Simulation summary

crystal	space group	case	expt.	method	remark	result
alpha-cristobalite GeO2	P41212	+0.5% uniaxial strain along [110]	-	GGA-PBEsol	-	strain energy -0.018 meV/atom; σ_uniaxial (tensile > 0) 0.154 GPa
Na2CoGaO4	C2/m, #12	+1.6% axial strain in the [010] direction	-	GGA-PBEsol	without LO-TO splitting	highest-frequency Γ mode without LO–TO splitting 560 cm^-1
Ga2SeS	-	sheet, +1.5% biaxial strain in its plane	-	GGA-PBE	doubtful	ionization potential 5.82 eV
Mo	Im-3m	at 1.5 GPa	Mo (Im-3m): product of resistivity and mean free path 6.2 10⁻¹⁶ Ω m² (film, 295 K, by Fuchs' model, Fuchs-Sondheimer fit of resistivity against thickness); Mo (Im-3m) at ambient pressure: plasma energy 7.46 eV (by Drude fit to optical constants)	LAK	-	DOS within ~0.2 eV of E_F 0.534 states/eV per atom; ⟨v_F⟩ 8.149 10⁵ m/s; direction-averaged ω_p 8.133 eV; direction-averaged ρλ 6.844 10⁻¹⁶ Ω m²
Hf2ZrSe6	Immm, #71	-	-	GGA-PBEsol	-	DOS within ~0.2 eV of E_F 0.352 states/eV per atom
Cu2Ag5In3	Pm, #6	under 3 GPa pressure	-	r²SCAN	-	volume 17.8 A^3/atom
Ge2NbAsTe5	P3m1	-	-	LDA	doubtful: it includes the strain energy of another functional's geometry	enthalpy of formation -0.07 eV per atom
PdAgCuSb	P3m1	-	-	GGA-PBEsol	-	DOS within ~0.2 eV of E_F 0.405 states/eV per atom; direction-averaged ω_p 6.715 eV; intraband plasma frequency ω_p (E ∥ ab) 6.902 eV; Drude ħω_p (c-axis component) 6.326 eV; direction-averaged ρλ 9.888 10⁻¹⁶ Ω m²; basal-plane ρλ 9.099 10⁻¹⁶ Ω m²
HfTiSi2	P21/m	-0.8% biaxial strain in the (001) plane	-	GGA-PBEsol	-	volume 15.5 A^3/atom
GaAl11	Amm2, #38	shear strain of +3.38% between the [010] and [001] directions	-	PBE+D3(BJ)	-	DOS within ~0.4 eV of E_F 0.379 states/eV per atom
InBSb2	R3m	at 2 GPa	-	r2SCAN+D3(BJ)	doubtful	DOS within ~0.2 eV of E_F 0.384 states/eV per atom
PtPdBr8	Imm2, #44	-	-	PW91	-	DOS within ~0.2 eV of E_F 0.858 states/eV per atom
CaMg4Hf	P-6m2, #187	-	-	GGA-PBEsol	-	DOS within ~0.4 eV of E_F 0.967 states/eV per atom
WMoS2Se2	Pm, #6	-1.5% biaxial strain parallel to (001)	-	SevenNet-l3i5+D3(BJ) (machine-learned potential)	-	strain energy 6.161 meV/atom; average in-plane stress (tensile positive) -3.698 GPa
LiH	Fm-3m	-	-	LDA (VWN)	-	calculated smallest valence-to-conduction band gap at the same k-point 2.592 eV
CuInAsCl	I212121, #24	-1% biaxial strain parallel to (100)	-	GGA-PBEsol	-	unit-cell edge length a 5.916 Å; unit cell dimension b 6.036 Å; lattice parameter c 10.71 Å; calculated density 5.013 g/cm^3; mean nearest-neighbor separation 2.406 Å; shortest bond length from Cu to its first coordination sphere 2.322 Å
Pb4SnSe5	I4/mmm, #139	+3% biaxial strain parallel to (001)	-	GGA-PBEsol	-	strain perpendicular to the (001) plane -0.435 %
Fe2SSe	P21/m, #11	-	-	GGA-PBE	-	net spin moment 0.00 μB per atom
Ga4P3As	Cm	-	-	PET-OMat-S (machine-learned potential)	-	volume 21.6 A^3/atom
Ag2In2Si	Cm, #8	under 4 GPa pressure	-	LDA	-	calculated electronic band gap 0.00 eV
FeCoPd2	Pmmm, #47	-	-	r²SCAN	-	net spin moment 1.46 μB per atom
HfTiO4	C2/m	-0.8% biaxial strain in the (001) plane	unstrained HfTiO4 (Pbcn): density 7.21 g/cm³	GGA-PBEsol	-	unit-cell edge length a 10.67 Å; unit cell dimension b 3.847 Å; lattice parameter c 7.767 Å; calculated density 6.460 g/cm^3; mean nearest-neighbor separation 1.958 Å; shortest bond length from Ti to its first coordination sphere 1.934 Å
Ti4NbN5	C2/m, #12	under biaxial strain of +2.25% in the (100) plane, other dimensions fixed	-	optB88-vdW	-	calculated electronic band gap 0.00 eV
SnSeTe	-	sheet, at the lattice parameters of ZrSeTe	-	r²SCAN	doubtful	electron work function 5.44 eV